Computed values

compound & symmetry & system & theory & result & expt. \\
\hline
La4Sn3 & R-3 & - & r2SCAN+SOC & electronic DOS in a window of about ±0.4 eV centered on the Fermi energy 0.543 states/eV per atom & - \\
Fe₂Mn & Cmcm, #63 & - & r²SCAN & electronic DOS in a window of about ±0.2 eV centered on the Fermi energy 1.558 states/eV per atom; GH 164.9 GPa; Hill-averaged Young's modulus 421.6 GPa; Poisson's ratio (Hill) 0.278; longitudinal sound velocity vl (polycrystalline) 7.660 km s⁻¹; polycrystalline transverse sound velocity 4.246 km s⁻¹ & - \\
FeMoO₄Cl & P4/nmm, #129 & - & rVV10 & mean atomic volume 17 A^3/atom & volume = 16.24 Å³/atom (diffraction) \\
MgInGaTe₄ & I4̄, #82 & - & GGA-PBEsol & E_form -0.4 eV atom⁻¹ & - \\
HfZrSi₄C₆ & Cm, #8 & (001) plane strained biaxially by +2% & TASK & average electron effective mass 0.34 m_0 & - \\
RbNaAg2Se2 & C2/m & - & PET-OMat-S (machine-learned potential) & mean atomic volume 36 A^3/atom & - \\
Rb₂Sn₂AsBi & P3m1, #156 & with the lattice vectors of Rb₂Sn₂SbBi & r²SCAN & bulk modulus B 17 GPa & - \\
Ba2Ag6In & P-3m1 & - & GGA-PBEsol & reflectivity R(λ = 589 nm) 67.39 %; RI at 589 nm 1.607; extinction coefficient at 589 nm 3.594; RI at 193 nm 0.890; extinction coefficient at 193 nm 1.449 & - \\